1. MnAl in Pm-3m, +1.6% biaxial strain in the (110) plane, other dimensions held: optPBE-vdW frequency of the lowest Γ-point optical mode (negative values denote imaginary frequencies) 299.5 cm-1
2. Cu₂V₂Ti₃Ta in Pmm2, No. 25: r2SCAN+D3(BJ) N(E) within ~0.4 eV of EF 0.916 states/eV per atom, ΔH_mix relative to Ti₂VCu (P42/mmc) and Ta₂VCu (P42/mmc) -12.60 meV/atom
3. TiFe2Ga in Fm-3m: MS2 enthalpy of formation -0.40 eV/atom
4. α-tungsten diphosphide, uniaxial ε_[100] = +3%, ε⊥ = 0: SG4 computed electronic band gap 0.00 eV [observed: unstrained WP2 (Cmc21): band gap = 0 eV (a metal, no gap)]
5. B₄N₃As in P3m1, No. 156, +1.2% equibiaxial strain in (0001): r²SCAN out-of-plane strain normal to (0001) -0.686 %
6. In₅P₂AsNSb in Cm, No. 8: HSE06 computed electronic band gap 0.00 eV
7. Ca₂Cs₂Br₅Cl in Amm2, No. 38: PBEsol+D3(BJ) ΔH_mix relative to CsCaCl₃ (P4/mbm) and CsCaBr₃ (P4/mbm) -2.805 meV/atom
8. Ta₂ZrC₃ in Immm, No. 71: r²SCAN mean atomic volume 11.7 Å3/atom
9. BaAl₂O₄ (barium monoaluminate) in Ama2, No. 40: r2SCAN+D4 enthalpy of formation -3.36 eV/atom [observed: BaAl2O4 (P63): formation enthalpy = -2324 kJ/mol (298 K, Kubaschewski's thermochemical tables)]
10. NiIrV₆ in Pm3̄, No. 200: r²SCAN D_calc 8.897 g/cm³, mean NN distance 2.396 angstrom, a 4.701 angstrom, avg. NN distance at the V site (14 neighbors) 2.732 angstrom
11. SrHfO₃ (strontium hafnium oxide) in Cmcm, No. 63, +2% equibiaxial strain in (001): r²SCAN maximum first-shell bond length around strontium 2.805 angstrom, out-of-plane strain normal to (001) -1.415 %
12. ZrV4Mo in F-43m: r²SCAN frequency of the lowest Γ-point optical mode (negative values denote imaginary frequencies) 174.2 cm-1